{"compound": "WMo2S2Se4", "system": "neutral point defect W_Se (next to 1 Mo and 2 W) in a sheet, calculated in a cell of 27 atoms", "method": "LDA", "remark": "doubtful", "E_vac − EF [eV]": 4.24}
{"compound": "MnCo (11-20) surface", "space_group": "P-6m2", "system": "film thickness 7.3 Å", "method": "GGA-PBEsol", "remark": "doubtful", "E_vac − EF [eV]": 4.53}
{"compound": "delafossite PdCoO2 (11-20) surface", "space_group": "R-3m", "system": "film thickness 7.2 Å", "method": "LDA", "E_vac − EF [eV]": 5.06, "lab value": "PdCoO2 (R-3m): work function = 7.8 eV (single crystal, (0001) face, scanning tunnelling microscopy)"}
{"compound": "Sn2TeS2Se", "space_group": "Cm", "system": "nanosheet, 1-layer-thick film", "method": "PBE+D3(BJ)", "remark": "doubtful", "E_vac − EF [eV]": 5.30}